Simulation summary

DFT-r2SCAN gives BaCa2Au9 in R-3m, rhombohedral a volume of 21.7 A^3/atom.

DFT-r2SCAN gives Y3Ag2Al in P4/mmm, tetragonal a volume of 23.7 A^3/atom.

r2SCAN+rVV10 gives CaScTe2 in R-3m, rhombohedral a volume of 28.1 A^3/atom.

DFT-r2SCAN gives TiNi5As in P4/mmm, tetragonal a volume of 12.2 A^3/atom.

DFT-r2SCAN gives BaBeUS4 in P21/m, monoclinic a volume of 23.0 A^3/atom.

DFT-r2SCAN predicts that La3Cu3Al in Cmcm, orthorhombic has a volume of 23.1 A^3/atom.

DFT-r2SCAN gives Hf3NbAl2 in P-3m1 a volume of 19.1 A^3/atom.

DFT-r2SCAN gives YSc9Zr2 in P4/mmm, tetragonal a volume of 25.4 A^3/atom.

DFT-r2SCAN gives Y4In5S13 in Pbam, orthorhombic a volume of 22.3 A^3/atom.

DFT-r2SCAN gives ZrIr2Cu in P4/mmm, tetragonal a volume of 15.0 A^3/atom.

DFT-r2SCAN predicts that MgPd12Bi3 in P4/mmm, tetragonal has a volume of 16.7 A^3/atom.

DFT-r2SCAN gives SrRuO4 in I41/amd, tetragonal a volume of 16.6 A^3/atom.

r2SCAN+U predicts that NiCoGeO4 in Imma has a volume of 10.2 A^3/atom.

DFT-r2SCAN predicts that AuPb3 in I-42m, tetragonal has a volume of 27.5 A^3/atom. Measurements on it find a volume of 26.27 Å³/atom (diffraction).

DFT-r2SCAN predicts that Y2Rh3IrGe4 in P-4m2, tetragonal has a volume of 17.4 A^3/atom.

DFT-r2SCAN gives Hf5Ge4 in P63/mcm, hexagonal a volume of 18.4 A^3/atom.

DFT-r2SCAN gives Y2CoRu in Fm-3m, cubic a volume of 19.7 A^3/atom.

DFT-r2SCAN gives Sr2CuCrO3S in P4/nmm a volume of 14.6 A^3/atom.

DFT-r2SCAN gives PdAu6Al2 in C2/m, monoclinic a volume of 16.8 A^3/atom.

DFT-r2SCAN predicts that HfMnCo in Imma, orthorhombic has a volume of 14.7 A^3/atom.

r2SCAN+rVV10 gives MnHf3Se8 in R-3m a volume of 24.8 A^3/atom.

DFT-r2SCAN predicts that ErAu in Cmcm, orthorhombic has a volume of 22.8 A^3/atom. As measured, ErAu (Cmcm) has a volume of 22.59 Å³/atom (diffraction).

DFT-r2SCAN predicts that LiRhGeO4 in Imma, orthorhombic has a volume of 10.4 A^3/atom.

DFT-r2SCAN gives LaAu6In2 in Immm, orthorhombic a volume of 22.1 A^3/atom.